Compound	Space group	System	Method	Remark	Result	experimental value
indium silicide (InSi5)	P4/mmm	-	LAK	-	formation energy per atom 0.7 eV atom⁻¹	-
Y2Ag2Se3S	Cm	-	r²SCAN	-	unit cell dimension a 15.26 angstrom; b-axis length 4.164 angstrom; c 7.140 angstrom; volumetric mass density 5.410 g/cm³; average distance from each atom to its closest neighbor 2.643 angstrom; lattice angle β of the conventional cell 116.3 degrees	-
Ba2AgCu intermetallic	R3m	-3% biaxial strain in the (11-20) plane	r²SCAN	-	unit cell dimension a 4.558 angstrom; c 24.37 angstrom; volumetric mass density 4.945 g/cm³; average distance from each atom to its closest neighbor 2.967 angstrom; shortest Ba–X distance (X in the first shell) 3.300 angstrom; longest Ba bond length in the first coordination shell 3.440 angstrom	-
Sr3Sb2O8	R-3m	-	r²SCAN	-	formation energy per atom -2.3 eV atom⁻¹	-
ZrMgSi	P-6m2	on the lattice of ZrZnSi	HISS	-	electronic DOS in a window of about ±0.2 eV centered on the Fermi energy 0.122 states/eV per atom	-
Sr3SSe2	Immm	-	PBEsol+D3(BJ)	-	formation energy per atom -2.3 eV atom⁻¹	-
Ga3AlPAs3	Pmm2	+1.5% uniaxial strain along [010]	GGA-PBEsol	doubtful	static dielectric constant ε_0 14	-
zirconium niobium silicide (ZrNb2Si6)	C222	-	GGA-PBEsol	-	formation energy per atom -0.7 eV atom⁻¹	-
NbZn	P4/mmm	-	GGA-PBEsol	-	B_0 160 GPa	-
CuPt	P4/nmm	-	EAM (force field)	-	lowest optical phonon frequency at Γ (imaginary shown as negative) 88.38 cm⁻¹	-
HgZn7S6Te2	P3m1	+2% biaxial strain in the (0001) plane	GW (G₀W₀@r2SCAN)	-	calculated direct gap E_g,dir 1.281 eV	-
LiScPtSn	F-43m	-	sX-LDA	-	calculated bandgap 0.5 eV	-
CoGa2 intermetallic	P4/mmm	-	r²SCAN	-	ρ_0λ within the basal plane 7.768 10⁻¹⁶ Ω m²; bulk resistivity × MFP, c direction 15.99 10⁻¹⁶ Ω m²	-
potassium iridium sulfide (KIrS2)	P-3m1	-	LDA	-	calculated direct gap E_g,dir 1.216 eV	-
In4GeS3	I4/mmm	+1% uniaxial strain along [100]	PET-OMat-S (machine-learned potential)	-	mean atomic volume 23 Å³/atom	-
Pd2NiIn4	R-3m	on the lattice of Pd2NiSn4	HSE	-	electronic DOS in a window of about ±0.2 eV centered on the Fermi energy 0.399 states/eV per atom	-
potassium sodium lead bromide (KNaPb2Br6)	R3	+1.6% uniaxial strain along [1-100]	BEEF-vdW	-	mean atomic volume 38 Å³/atom	-
hafnium tantalum nitride (Hf2TaN)	Cmmm	-	OFR2	-	formation energy per atom -0.9 eV atom⁻¹	-
YZr2N3	I4/mmm	+1% biaxial strain in the (001) plane	r2SCAN+SOC	-	electronic DOS in a window of about ±0.2 eV centered on the Fermi energy 0.270 states/eV per atom; E_strain 4.075 meV atom⁻¹; average of the two in-plane principal stresses (tension taken as positive) 4.926 GPa	-
Pd5SbGe	P4/mmm	-	PBEsol+DMFT	-	largest lasting magnetic moment of any d shell in the paramagnetic regime 0.020 Bohr magnetons; highest instantaneous on-site magnetic moment of the d electrons 0.712 Bohr magnetons; mass enhancement m*/m 1.030	-
RbMoSeO6	P312	-	GGA-PBEsol	-	mean atomic volume 16 Å³/atom	-
Ga4SnSb2Se	I-42m	-	mTASK	-	calculated bandgap 0.6 eV	-
TiMoN	P31m	-	OFR2	-	electronic DOS in a window of about ±0.2 eV centered on the Fermi energy 0.471 states/eV per atom	-
CuC2N3 (copper(I) dicyanamide)	Cmcm	-	HSE06+D3	-	calculated bandgap 3.9 eV	-
niobium chromium carbide (NbCrC2)	P4/mmm	-	SevenNet-0 (machine-learned potential)	-	mean atomic volume 10 Å³/atom	-
Ti4Si2CN	P-3m1	-	r²SCAN	-	electronic DOS in a window of about ±0.2 eV centered on the Fermi energy 0.374 states/eV per atom; modulus of rigidity (Hill average) 128.4 GPa; isotropic Young's modulus in the Voigt–Reuss–Hill (VRH) scheme 311.9 GPa; elastic constant C11 315.8 GPa; elastic constant C12 90.78 GPa; elastic constant C13 118.7 GPa	-
Cu2PS4	I-42m	+2.4% biaxial strain in the (001) plane, other dimensions held	MGGAC	-	electronic DOS in a window of about ±0.2 eV centered on the Fermi energy 0.944 states/eV per atom	-
Nb2Cu	I4/mcm	-	HSE	-	lowest optical phonon frequency at Γ (imaginary shown as negative) 60.46 cm⁻¹	-
Ta2O5 (tantala)	Pmmn	-	BEEF-vdW	-	mean atomic volume 14 Å³/atom	Ta2O5 (Pmmm): volume = 12.73 Å³/atom (diffraction)
yttrium cadmium aluminum germanide (Y3CdAl3Ge2)	P-62m	-	PET-MAD-S 1.6 (machine-learned potential)	-	modulus of rigidity (Hill average) 35.00 GPa; isotropic Young's modulus in the Voigt–Reuss–Hill (VRH) scheme 90.92 GPa; elastic constant C11 108.4 GPa; elastic constant C12 57.55 GPa; elastic constant C13 52.73 GPa; elastic constant C33 137.2 GPa	-
CsKClI	R3m	-	PET-OMAD-S (machine-learned potential)	-	mean atomic volume 42 Å³/atom	-
Cs2K2Cd4As3P	Cm	-	r²SCAN	-	formation energy per atom -0.5 eV atom⁻¹	-